Calculated properties

lead ruthenium oxide PbRuO3 (P2_1/m), at 8 GPa by HSE06+D3 -> calculated bandgap energy 0.80 eV
iridium phosphide Ir3P2 (P-4m2) by HSE -> calculated bandgap energy 0.00 eV
MoRu2Ni (P4/mmm), +0.8% uniaxial strain along [100] by OFR2 -> calculated bandgap energy 0.00 eV
SO2Cl2 (Fdd2), at 2 GPa by HSE06+D3 -> calculated bandgap energy 5.88 eV
Ca4RuO6 (R-3c), -2.4% uniaxial strain along [0001], other dimensions held by HSE -> calculated bandgap energy 1.52 eV
sodium bismuth titanium oxide NaBiTi2O6 (C2/m) by ωB97X -> calculated bandgap energy 8.56 eV; vs measured: Bi0.5Na0.5TiO3 (rhombohedral perovskite, R3c): band gap = 3.3 eV
gallium gold telluride GaAuTe2 (R-3m), on the lattice of ScAuTe2 by HSE -> calculated bandgap energy 0.00 eV
intermetallic VZn5Ag2 (I4/mmm), on the lattice of VAu5Ag2 by r²SCAN -> calculated bandgap energy 0.00 eV
Ga2AlPAs2 (Imm2) by GW (G₀W₀@HSE06) -> calculated bandgap energy 2.28 eV
intermetallic Hf5Mn4Cu (P4/mmm) by HISS (remark: doubtful: it relaxed to a cell whose proportions differ from the given one's by over 8%) -> calculated bandgap energy 0.00 eV
TlAlO2 (Ima2), on the lattice of TlGaO2 by HSE -> calculated bandgap energy 3.77 eV
vanadium sulfide VS2 (P6_3/mmc) by HSE06+D3(BJ) -> calculated bandgap energy 0.00 eV
intermetallic Sr2CaBi2 (Cmc2_1) by GGA-PBEsol -> calculated bandgap energy 0.29 eV
C6Cl4O2 (P2_1/c), at 3 GPa by HLE16 -> calculated bandgap energy 1.36 eV
W2GeSn3 (Cm) by r²SCAN -> calculated bandgap energy 0.00 eV
lanthanum manganese antimonide La3MnSb5 (P6_3/mcm) by HSE -> calculated bandgap energy 0.00 eV
calcium zinc silicide CaZnSi (P6_3/mmc), -0.75% biaxial strain in the (0001) plane by HSE -> calculated bandgap energy 0.00 eV
cadmium magnesium sulfide CdMgS2 (I-42d) by MN15 -> calculated bandgap energy 4.48 eV
Na2Sb2TeSe3 (P1) by HLE17 -> calculated bandgap energy 1.11 eV
strontium ruthenium oxide SrRuO3 (Pnma) by PBEsol+DMFT -> calculated bandgap energy 0.00 eV; vs measured: band gap = 0 eV (a metal, no gap)
cubic BaFeO3 (Pm-3m), +2.4% uniaxial strain along [111], other dimensions held by GGA-PBEsol -> calculated bandgap energy 0.00 eV
Ta3W3Mo2 (Immm), +1.2% uniaxial strain along [001] by HISS -> calculated bandgap energy 0.00 eV
platinum palladium silicide Pt2Pd3Si4 (P3m1), on the lattice of Pt2Ni3Si4 by HSE (remark: doubtful: it relaxed to a cell whose proportions differ from the given one's by over 8%) -> calculated bandgap energy 0.00 eV
LaIBr (P2_1/m) by rVV10 -> calculated bandgap energy 0.00 eV
SnGePb4 (P-3m1) by HSE -> calculated bandgap energy 0.00 eV
beta-BiNbO4, +1% biaxial strain in the (010) plane, other dimensions held by HSE -> calculated bandgap energy 3.92 eV; vs measured: unstrained BiNbO4 (P-1): band gap = 3.36 eV (powder, diffuse reflectance)
Rh4Sb4SeS3 (R3), +1.5% biaxial strain in the (0001) plane by SCAN0 -> calculated bandgap energy 2.24 eV
C8H26Al2N4 (P-1) by rVV10 (remark: doubtful: the cell isn't fully relaxed) -> calculated bandgap energy 3.46 eV
Ca2SnGeO6 (I4/m) by HSE -> calculated bandgap energy 3.90 eV
intermetallic Hf2Pd2GaBi (P-4m2) by GW (G₀W₀@HSE06) -> calculated bandgap energy 0.55 eV
sodium niobium sulfide NaNbS2 (P-6m2), -2% biaxial strain in the (0001) plane by B1WC -> calculated bandgap energy 1.24 eV
intermetallic CrIr5 (P-62m) by GGA-PBEsol -> calculated bandgap energy 0.00 eV